Formula & Symmetry & System & Functional & Remark & Result & observed \\
\hline
MgAg6 & I4/mmm & uniaxially strained by -0.5% along [100] & DFT-PBEsol & - & unit cell dimension c 27.71 Å; mass density 9.441 g/cm3; nearest-neighbor distance averaged over all atoms 2.856 Å; smallest first-neighbour distance of magnesium 2.860 Å; maximum first-shell bond length around magnesium 2.927 Å; mean ε_trans 0.199 % & - \\
Si3Ge2Sn & P3m1 & (10-10) biaxial strain, ε = +1.2% & DFT-PBEsol & - & unit cell dimension c 10.02 Å; mass density 4.117 g/cm3; nearest-neighbor distance averaged over all atoms 2.438 Å; smallest first-neighbour distance of germanium 2.440 Å; maximum first-shell bond length around germanium 2.558 Å; lattice strain Δd/d0 of the (10-10) planes -0.890 % & - \\
orthorhombic tridymite (silicon dioxide) & C222_1 & uniaxially strained by +1.6% along [100] & DFT-PBE & doubtful & unit cell dimension c 8.435 Å & SiO2 (C2221): a = 5.034, b = 8.755, c = 8.212 Å (diffraction, on the paper's own axes) \\
vanadium dioxide (VO2) & I4/mmm & (100) biaxial strain, ε = -0.5% & DFT-r2SCAN & - & unit cell dimension c 5.764 Å; mass density 1.962 g/cm3; nearest-neighbor distance averaged over all atoms 1.767 Å; smallest first-neighbour distance of vanadium 1.765 Å; maximum first-shell bond length around vanadium 1.772 Å; lattice strain Δd/d0 of the (100) planes 0.876 % & unstrained VO2 (P21/c): density = 4.65 g/cm³ \\
Zn4SSe2Te & I-4 & +2.25% uniaxial strain along [100] & DFT-PBE & - & unit cell dimension c 11.44 Å; mass density 4.961 g/cm3; nearest-neighbor distance averaged over all atoms 2.454 Å; smallest first-neighbour distance of tellurium 2.631 Å; maximum first-shell bond length around tellurium 2.632 Å; mean ε_trans -0.788 % & - \\
InAlGa2O6 & R3 & uniaxially strained by +2% along [1-100] & DFT-PBE & - & unit cell dimension c 13.77 Å; mass density 5.918 g/cm3; nearest-neighbor distance averaged over all atoms 1.956 Å; smallest first-neighbour distance of indium 2.104 Å; maximum first-shell bond length around indium 2.321 Å & - \\
α-lithium metaaluminate & R-3m & (11-20) biaxial strain, ε = +1% & DFT (LDA) & - & unit cell dimension c 14.11 Å; mass density 3.457 g/cm3; nearest-neighbor distance averaged over all atoms 1.947 Å; smallest first-neighbour distance of lithium 2.087 Å; maximum first-shell bond length around lithium 2.099 Å; lattice strain Δd/d0 of the (11-20) planes -0.282 % & unstrained LiAlO2 (α, NaHF2 type, R-3m): a = 2.801, c = 14.214 Å; unstrained LiAlO2 (α, R-3m): density = 3.401 g/cm³ \\
magnesium metasilicate (MgSiO3) & Pmn2_1 & pressurized to 2 GPa & DFT-r2SCAN & doubtful & unit cell dimension c 9.593 Å & - \\
hydrogen chloride (HCl) & I4mm & pressurized to 1 GPa & r2SCAN+D3(BJ) & - & unit cell dimension c 5.030 Å; mass density 1.758 g/cm3; nearest-neighbor distance averaged over all atoms 1.283 Å; smallest first-neighbour distance of chlorine 1.283 Å; maximum first-shell bond length around chlorine 1.283 Å & HCl (β, Fm-3m) at ambient pressure: density = 1.47 g/cm³ (107 K) \\
Ga3AlN4 & P3m1 & (10-10) biaxial strain, ε = +0.5% & DFT-PBEsol & - & unit cell dimension c 10.33 Å; mass density 5.403 g/cm3; nearest-neighbor distance averaged over all atoms 1.928 Å; smallest first-neighbour distance of aluminum 1.902 Å; maximum first-shell bond length around aluminum 1.920 Å; lattice strain Δd/d0 of the (10-10) planes -0.317 % & - \\
dinickel boride (Ni2B) & I4/mcm & (100) biaxial strain, ε = +1% & DFT-PBE & - & unit cell dimension c 4.308 Å; mass density 7.976 g/cm3; nearest-neighbor distance averaged over all atoms 2.131 Å; smallest first-neighbour distance of nickel 2.131 Å; maximum first-shell bond length around nickel 2.754 Å & unstrained Ni2B (CuAl2 type, I4/mcm): a = 4.989, c = 4.246 Å (X-ray powder diffraction); unstrained Ni2B (I4/mcm): density = 7.9 g/cm³ (298 K) \\
anti-rutile dititanium nitride & - & uniaxially strained by -1.5% along [100] & DFT-PBE & - & unit cell dimension c 3.037 Å; mass density 4.922 g/cm3; nearest-neighbor distance averaged over all atoms 2.076 Å; smallest first-neighbour distance of titanium 2.076 Å; maximum first-shell bond length around titanium 2.078 Å; mean ε_trans 0.510 % & unstrained Ti2N (P42/mnm): density = 4.913 g/cm³ (X-ray density); unstrained Ti2N (β, TiO2 type, P42/mnm): a = 4.946, c = 3.03 Å \\
Ba3In2O6 & I4/mmm & (100) biaxial strain, ε = -2.4% & DFT-PBEsol & doubtful & unit cell dimension c 21.11 Å; smallest first-neighbour distance of barium 2.511 Å & unstrained Ba3In2O6 (I4/mmm): a = 4.187, c = 21.704 Å (diffraction) \\
RbKGeF6 & P3m1 & - & DFT-PBE & doubtful & unit cell dimension c 4.955 Å & - \\
Hf3Ru3As2P & P-6 & (11-20) biaxial strain, ε = +1.5% & DFT-PBEsol & - & unit cell dimension c 3.922 Å; mass density 11.93 g/cm3; nearest-neighbor distance averaged over all atoms 2.536 Å; smallest first-neighbour distance of hafnium 2.702 Å; maximum first-shell bond length around hafnium 3.497 Å; lattice strain Δd/d0 of the (11-20) planes -1.245 % & - \\
SrHfCu10 & P6/mmm & (10-10) biaxial strain, ε = -1.5% & DFT-PBEsol & - & unit cell dimension c 7.937 Å; mass density 8.953 g/cm3; nearest-neighbor distance averaged over all atoms 2.489 Å; smallest first-neighbour distance of hafnium 2.823 Å; maximum first-shell bond length around hafnium 3.156 Å & - \\